GGA-PBEsol gives TaNbC2 in P-6, #174 (biaxially strained by -2.4% in the (0001) plane) (remark: doubtful: the cell may not be fully relaxed) an atomic volume of 11.6 Å³/atom.
GGA-PBEsol gives a sheet of WTeSe (under an in-plane biaxial strain of +1.5%) (remark: without LO-TO splitting) a top zone-centre optical mode of 281 cm-1.
r²SCAN predicts that a sheet of YZrCl2 (under an in-plane biaxial strain of +1.2%) (remark: without LO-TO splitting) has a top zone-centre optical mode of 296 cm-1.
MACE-MPA-0 (machine-learned potential) predicts that YRh2Si2 in I4/mmm, #139 (external pressure of 6 GPa) (remark: without LO-TO splitting) has a top zone-centre optical mode of 458 cm-1.
GGA-PBEsol gives MnFeCo in I4mm, #107 (-2% axial strain in the [100] direction) a net magnetic moment μ of 2.09 μB/atom.
GGA-PBEsol predicts that rutile GeO2 in P42/mnm, #136 (+1% axial strain in the [100] direction) has a lowest optical-branch frequency at the BZ center (negative for an imaginary mode) of 153.9 cm-1, an average high-frequency dielectric constant of 4.421 and a long-wavelength index of refraction (isotropic average) of 2.103. When unstrained GeO2 (P42/mnm) is measured, the electronic permittivity is 4.4 (along c). When unstrained GeO2 (crystalline, 6-coordinated Ge, P42/mnm) is measured, the refractive index is 2.016 (at 589 nm, mean over crystal directions if anisotropic).
HSE gives K2NaFeF6 double perovskite (cell parameters taken from Rb2NaFeF6) a net magnetic moment μ of 0.50 μB/atom.
GGA-PBEsol gives Ba2SrWO6 in R-3, #148 (-0.5% axial strain in the [0001] direction) an atomic volume of 15.6 Å³/atom.
HSE06@PBE predicts that LiBaGaF6 in P-31c (-0.5% uniaxial strain along [0001]) has a calculated electronic band gap of 8.35 eV.
GGA-PBE predicts that Ti4Co5Pt in P4/mmm (+3% biaxial strain in the (001) plane) has an ε_zz (z normal to the (001) plane) of -2.467 %.
PET-OMat-S (machine-learned potential) predicts that Ga5Al5C6N2 in P3m1, #156 has a C44 of 90.13 GPa.
B3LYP predicts that wurtzite CuCl in P63mc, #186 (biaxially strained by +3% in the (0001) plane) has a calculated minimum direct band gap of 2.069 eV. Experiment gives unstrained CuCl (F-43m) a band gap of 3.3 eV.
rVV10 gives herzenbergite (SnS) (biaxially strained by -1.2% in the (100) plane) (remark: without LO-TO splitting) a top zone-centre optical mode of 264 cm-1.
r²SCAN gives hexagonal diamond Si in P63/mmc, #194 (+0.8% axial strain in the [0001] direction) a lowest optical-branch frequency at the BZ center (negative for an imaginary mode) of 113.0 cm-1.
LDA gives Pb3SSe2 in C2/m (+3.6% biaxial strain in the (001) plane, other dimensions held) a strain energy per atom of 26.48 meV per atom and a half-trace of the in-plane stress tensor (compression negative) of 4.177 GPa.
GFN1-xTB (tight binding) gives Ru (biaxially strained by +1.5% in the (0001) plane) a strain energy per atom of 9.199 meV per atom and a half-trace of the in-plane stress tensor (compression negative) of 6.291 GPa.